Computed values

HSE run on Ta4CoSi (I422), neutral tantalum on the silicon site (Ta_Si), 24-atom supercell finished: DOS within ~0.4 eV of EF = 0.593 states/eV per atom
PBE0 run on Cd3HgSn2Si2P8 (C2) (remark: doubtful: it includes the strain energy of another functional's geometry) finished: ΔE_mix vs. Ama2 Hg2SnSiP4 and Ama2 Cd2SnSiP4 = -1.287 meV atom⁻¹
r²SCAN run on Ca2Pd6Sn (P-3m1), (0001) surface, film thickness 6.0 Å finished: DOS within ~0.2 eV of EF = 0.246 states/eV per atom
GGA-PBEsol run on LaCoNiP2 (I-4m2) finished: DOS within ~0.2 eV of EF = 0.881 states/eV per atom, spin polarisation near the Fermi level = -28.23 %, shear modulus (VRH average) = 45.85 GPa, modulus of elasticity (Hill average) = 121.5 GPa, elastic modulus C11 = 240.3 GPa, elastic modulus C12 = 61.48 GPa
HSE run on MnRhNiGa (F-43m), (110) surface, 6.2 Å film (remark: doubtful: it includes the strain energy of another functional's geometry) finished: γ_surf = 1.75 J/m^2
r²SCAN run on YInGaN3 (P2_1), (100) surface, film thickness 10.6 Å finished: theoretical energy gap = 1.58 eV
GAM run on CoPt8 (I4/mmm), (110) surface, film thickness 11.7 Å (remark: doubtful) finished: work function Φ = 5.32 eV
SCAN+rVV10 run on CaNbRh2 (P4/mmm), (110) surface, film thickness 11.1 Å finished: theoretical energy gap = 0.00 eV
PET-MAD-S 1.6 (machine-learned potential) run on InAl3P2SbAs (Cm) finished: ΔEf = -0.48 eV per atom
GGA-PBEsol run on rock-salt CdSe, substitutional gold on the cadmium site (Au_Cd), 1 in every 16 substituted finished: ΔE_sub = 1.04 eV
EAM (force field) run on Fe2Co3Pt5 (P4/mmm) finished: min. optical phonon freq. at Γ (imag. as negative) = 41.92 1/cm
GGA-PBEsol run on Y3ScGeBiTe2 (Pm) finished: ΔEf = -1.17 eV per atom
DFT-LDA run on PuPt2Si2 (P4/nmm), (100) surface, film thickness 6.3 Å (remark: not the ground state) finished: work function Φ = 4.37 eV
r²SCAN run on Cd4Hg2S3Se3 (Pmm2), substitutional phosphorus on the selenium site (P_Se) (site 1 of 3), 1 in every 6 substituted finished: ΔE_sub = 2.30 eV
r²SCAN run on PuOF (P4/nmm), (100) surface, film thickness 9.8 Å finished: theoretical energy gap = 0.23 eV
GGA-PBEsol run on L10 FeNi (P4/mmm), (110) surface, 8.7 Å film finished: DOS within ~0.2 eV of EF = 0.879 states/eV per atom, spin polarisation near the Fermi level = -58.29 %, max. atomic spin moment ms = 2.902 μB
SevenNet-l3i5 (machine-learned potential) run on Sr2AuAl (R3m), neutral Sr vacancy (site 2 of 2), 52-atom cell, from the pure elements finished: defect formation energy = 1.34 eV
r²SCAN+rVV10 run on CoSi (Pnma), (100) surface, film thickness 7.9 Å finished: net magnetic moment μ = 0.47 Bohr magnetons per atom
DD-PBE0 run on Ge2N2O (Cm), Na substituting for Ge, 1 in 12 (remark: doubtful) finished: theoretical largest energy gap near the Fermi level = 2.281 eV
HISS run on WMoGeSi3 (Cmcm), (010) surface, 11.9 Å film finished: theoretical energy gap = 0.00 eV
HSEsol run on Ag3GaBi3S8 (R-3m) finished: DOS within ~0.4 eV of EF = 0.231 states/eV per atom
HSE run on RhPdAs (P-62m), (10-10) surface, 11.1 Å film finished: work function Φ = 4.69 eV
HSE run on FrMnBr3 (P63/mmc), (10-10) surface, 19.8 Å film (remark: not the ground state) finished: CBM depth below vacuum = 1.88 eV
DFT-LDA run on Sc2Zr2O7 (C2/m), (010) surface, film thickness 4.4 Å finished: CBM depth below vacuum = 2.94 eV
r²SCAN run on LaAg5F8 (I-4m2), substitutional cadmium on the silver site (Cd_Ag) (site 2 of 2), 1 in every 10 substituted finished: lattice parameter a = 7.598 angstrom, lattice constant c = 7.462 angstrom, average bond length at the dopant site (4 nearest neighbors) = 2.233 angstrom, ΔV_atom/V_atom = 0.728 %
HSEsol run on orthorhombic CuGeO3, substitutional phosphorus on the oxygen site (P_O) (3-fold site), 1 in every 24 substituted (remark: not the ground state; doubtful) finished: theoretical largest energy gap near the Fermi level = 1.205 eV, theoretical occupied-unoccupied gap = 1.205 eV, net magnetic moment of the simulation cell (spin only) = 5 μB; vs expt.: undoped CuGeO3 (Pmma): optical gap 3.5 eV (roughly, at an unstated temperature, from the absorption edge)
mBEEF run on Cu2In2S3Te (C2), substitutional lead on the copper site (Pb_Cu), 1 in every 8 substituted finished: theoretical largest energy gap near the Fermi level = 0.477 eV, theoretical occupied-unoccupied gap = 0.000 eV
GGA-PBEsol run on IrCuAl2 (Cmme), neutral aluminum on the copper site (Al_Cu), 32-atom supercell finished: DOS within ~0.4 eV of EF = 0.243 states/eV per atom
HSE run on Mg5In (R32), (10-10) surface, film thickness 6.3 Å (remark: doubtful) finished: DOS within ~0.2 eV of EF = 0.423 states/eV per atom
r²SCAN run on Y2ScGa9 (P4/mmm) finished: lattice parameter a = 4.198 angstrom, lattice constant c = 12.56 angstrom
PET-MAD-S 1.6 (machine-learned potential) run on K2Sr2STe2 (Immm) finished: ΔEf = -1.68 eV per atom
r²SCAN+D4 run on Ga10Al6PSe13S2 (P3m1), far pair finished: pairwise interaction energy ΔE_int (positive = repulsive) = -0.133 eV